Computed values

HfS (I4_1md, tetragonal) was studied in DFT (PBEsol), where its cell volume per atom equals 16.7 Å³/atom.

Within MACE-MPA-0 (machine-learned potential), AlFe3V2 (P4/mmm, tetragonal) is found to have a cell volume per atom of 11.8 Å³/atom.

Within HSE06 hybrid DFT, Ni2AgGa (I4/mmm) is found to have a cell volume per atom of 12.9 Å³/atom.

Within DFT (PBEsol), SrBa2O3 (Cmcm, orthorhombic) (under an applied pressure of 3 GPa) is found to have a cell volume per atom of 18.1 Å³/atom.

Within r²SCAN0, Sn7S2Se2Te3 (C2/m, monoclinic) is found to have a cell volume per atom of 28.8 Å³/atom.

Zn2Pt2La (P4/mmm, tetragonal) was studied in vdW-DF3-opt2, where its cell volume per atom equals 19.4 Å³/atom.

Within r²SCAN+D3(BJ)-ATM, HgZnSeS (Cc) is found to have a cell volume per atom of 23.8 Å³/atom.

stannite-type SnCdCu2Te4 (+1.5% [100] uniaxial strain) was studied in HSE06 hybrid DFT, where its cell volume per atom equals 30.6 Å³/atom.

Within DFT (PBEsol), Zn5Cd2BeTe8 (R3m, rhombohedral) is found to have a cell volume per atom of 28.7 Å³/atom.

AlAuHf (F-43m, cubic) (+0.5% (001) biaxial strain) was studied in r2SCAN meta-GGA, where its cell volume per atom equals 20.3 Å³/atom.

BaNa2 (P6_3/mmc, hexagonal) was studied in DFT-LDA, where its cell volume per atom equals 40.2 Å³/atom. Measurements on it find a volume of 47.33 Å³/atom (diffraction).

Within TM, Al4AgNi2Ru (P4/mmm, tetragonal) is found to have a cell volume per atom of 13.1 Å³/atom.

Within DFT (PBEsol), InB3N2As2 (P3m1) is found to have a cell volume per atom of 12.2 Å³/atom.

Within r2SCAN meta-GGA, CdAg2I4 (I-42m, tetragonal) (-2.4% (100) biaxial strain) is found to have a cell volume per atom of 37.9 Å³/atom.

Within WC, TiZrGe2O8 (Immm, orthorhombic) is found to have a cell volume per atom of 10.7 Å³/atom.

Within DFT (PBEsol), L12 Ru3Nb (-1% [001] uniaxial strain) is found to have a cell volume per atom of 14.2 Å³/atom.

Within PET-OMAD-S (machine-learned potential), RuTa3 (Pm-3n, cubic) is found to have a cell volume per atom of 16.7 Å³/atom.

Within r2SCAN meta-GGA, Si3GeO8 (R-3, rhombohedral) is found to have a cell volume per atom of 7.6 Å³/atom.

Within vdW-DF3-opt2, ZnTe (I4/m, tetragonal) is found to have a cell volume per atom of 33.9 Å³/atom. Experiment gives ZnTe (F-43m) a volume of 28.08 Å³/atom (diffraction).

Ba2CaPbTe4 (P2/m) was studied in DFT-LDA, where its cell volume per atom equals 35.8 Å³/atom.

Within DFT (PBEsol), VAlO4 (F-43m, cubic) is found to have a cell volume per atom of 21.1 Å³/atom.

Within BEEF-vdW, SnLu2N (R-3m, rhombohedral) is found to have a cell volume per atom of 19.5 Å³/atom.

Ga3AlPAs3 (R3m) was studied in GFN1-xTB (tight binding), where its cell volume per atom equals 23.0 Å³/atom.

NbCr (Pm-3m, cubic) was studied in MS2, where its cell volume per atom equals 14.6 Å³/atom.